First-principles data

LiNbO3-type TaLiO3, substitutional lead impurity at the tantalum site, site fraction 1/8 | DFT-PBEsol | calculated max. energy gap near EF 2.651 eV | calculated E_gap (HOMO-LUMO) 0.000 eV; vs experiment: undoped TaLiO3 (R3c): band gap 4.7 eV
AuNaI4O12 [P1] | vdW-DF-C09 | calculated max. energy gap near EF 2.156 eV | calculated E_gap (HOMO-LUMO) 2.156 eV; vs experiment: band gap 2.6 eV